| Compound | Space group | Case | Theory | Remark | Result | lab value |
|---|---|---|---|---|---|---|
| GaB7N4P4 | Pmm2, #25 | - | GFN1-xTB (tight binding) | - | average electron effective mass 0.30 m₀ | - |
| MoNbS4 | - | two-dimensional (2D) nanosheet, uniaxial strain of +0.75% in the sheet plane, transverse to the shortest primitive vector | PBEsol | - | work function Φ 6.04 eV | - |
| CdPbS2 | P3m1, #156 | at 0.5 gigapascals | WC | - | hole effective mass (harmonic mean over directions) 0.759 m₀ | - |
| Mn2Ni2N | Cmmm | - | PET-OMat-S (machine-learned potential) | without LO-TO splitting | top zone-centre optical mode 510 cm⁻¹ | - |
| CuPr2O4 | I4/mmm, #139 | - | MACE-MPA-0 (machine-learned potential) | - | mean atomic volume 14.2 Å^3/atom | volume 13.69 Å³/atom (diffraction) |
| GaS | - | two-dimensional (2D) nanosheet | PBE | - | average in-plane Young's modulus of the sheet 77.99 N/m | - |
| RuHfSr2O6 | P4/mbm, #127 | - | PBE | - | magnetic moment 0.20 μB/atom | - |
| C14 Mn2Ti | - | +2% biaxial strain parallel to (0001), zero out-of-plane strain | revPBE | - | density of states within about 0.4 eV of the Fermi energy 1.387 states/eV per atom | - |
| MgTe | Fm-3m | - | PBE+D3(BJ) | - | total energy per atom referenced to the wurtzite (B4) structure -34.68 meV/atom | - |
| VTaLi2O6 | R3, #146 | - | revPBE | - | mean atomic volume 10.7 Å^3/atom | - |
| CaAl2 | I4/mmm | on the lattice of CaMg2 | PBEsol | - | mean NN distance 3.118 Å; avg. NN distance at the Al site (13 neighbors) 3.406 Å | - |
| CuNiRh | I4mm, #107 | (001) plane strained biaxially by -1% | PBE | - | a 2.623 Å; cell parameter along the c axis 10.84 Å; theoretical density 10.03 g/cm^3; mean NN distance 2.548 Å; minimum first-shell distance around Rh 2.563 Å; largest Rh–ligand distance in the first coordination shell 2.667 Å | - |
| AlCuIr | F-43m, #216 | - | PBE | without LO-TO splitting | top zone-centre optical mode 270 cm⁻¹ | - |
| NiCoBa2Se4 | P4mm, #99 | - | PBEsol | - | density of states within about 0.2 eV of the Fermi energy 0.600 states/eV per atom; maximum atom-resolved spin moment 0.000 μB | - |
| GeSi5C6 | P31m, #157 | - | PBEsol | - | theoretical density 3.723 g/cm^3; mean NN distance 1.891 Å; a 5.370 Å; cell parameter along the c axis 5.093 Å; avg. NN distance at the Ge site (4 neighbors) 1.969 Å | - |
| TiVO4 | P-421m | - | PBEsol | - | a 4.558 Å; cell parameter along the c axis 5.764 Å; theoretical density 4.514 g/cm^3; mean NN distance 1.893 Å; minimum first-shell distance around V 1.868 Å; largest V–ligand distance in the first coordination shell 1.936 Å | - |